Computed values

Task: estimate the WC result for Rb2AuCuSe2 (space group C2/m) (+2% uniaxial strain along [100], other dimensions held).
Answer: computed minimum direct energy gap 1.379 eV

Q: What does MACE-MPA-0 (machine-learned potential) give for Sn4Ge7Si (space group P3m1, No. 156) (-2% biaxial strain in the (0001) plane)?
A: The softest optical mode frequency at q = 0 (negative if unstable) is 28.89 cm-1.

Task: estimate the mTASK result for SrRhO6I (space group P312) (remark: doubtful).
Answer: hole effective mass (harmonic mean over directions) 4.046 m0

Task: estimate the DFT-r2SCAN result for ordered Cd0.4Zn0.6Se0.6Te0.4 (space group R3m, No. 160).
Answer: hole effective mass (harmonic mean over directions) 0.288 m0

Task: estimate the DFT-r2SCAN result for ordered Sr0.5Ca0.5HfN2 (space group P4mm, No. 99).
Answer: cell parameter a 3.985 angstrom, lattice parameter c 8.154 angstrom, density 6.934 g/cm³, average nearest-neighbor distance 2.134 angstrom, distance from hafnium to the closest atom in its first coordination shell 1.990 angstrom and maximum distance from Hf to its first-shell neighbors 2.146 angstrom

Q: What does PET-MAD-S 1.6 (machine-learned potential) give for Y6WO12 (space group R-3) (+1.5% biaxial strain in the (11-20) plane)?
A: The cell volume per atom is 14 A^3/atom.
In experiments on unstrained Y6WO12 (R-3), the volume is 13.48 Å³/atom (diffraction).

Task: estimate the DFT-r2SCAN result for HfTiSb (space group I4mm, No. 107).
Answer: intrinsic resistivity at 300 K 60 μΩ-cm

Q: What does DFT (LDA) give for gallium sesquioxide (space group R-3, No. 148) (at 9 GPa)?
A: The cell volume per atom is 10 A^3/atom.
Experiment gives Ga2O3 (C2/m) at ambient pressure a volume of 10.44 Å³/atom (273 K, diffraction).